Formula & Symmetry & Case & Theory & Result & expt. \\
\hline
ThTlAuSe3 & Cmcm & - & hybrid DFT (HSE06) & calculated energy gap 2.2 eV & - \\
RbGeCl3 & Amm2 & - & DFT (PBEsol) & formation energy per atom -1.4 eV/atom & - \\
ZrGeO$_{4}$ & I4$_{1}$/amd & - & DFT (r2SCAN) & K$_{0}$ 212 GPa & ZrGeO4 (I41/a): bulk modulus = 238 GPa (high-pressure angle-dispersive powder X-ray diffraction) \\
SrPd2SnP & I4mm & +1.2% biaxial strain in the (001) plane & MS2 & mean density of states in a window of roughly ±0.2 eV centred on E$_{F}$ 0.417 states/eV per atom & - \\
XeC2O4F2 & C2/m & - & DFT (LDA) & calculated energy gap 3.0 eV & - \\
Bi$_{4}$SeS & P$\bar{3}$m1 & - & rVV10 & mean density of states in a window of roughly ±0.4 eV centred on E$_{F}$ 0.526 states/eV per atom & - \\
In$_{2}$Al$_{3}$P$_{4}$Sb & Imm2 & - & DFT (PBEsol) & formation energy per atom -0.3 eV/atom & - \\
Mg$_{5}$Pd$_{3}$ & Cmmm & - & DFT (r2SCAN) & ρ$_{calc}$ 5.439 g/cm³; average nearest-neighbor distance 2.752 angstrom; unit-cell parameter a 6.785 angstrom; lattice parameter b 8.952 angstrom; c 4.431 angstrom; average distance from the Pd site to its first coordination shell 2.936 angstrom & - \\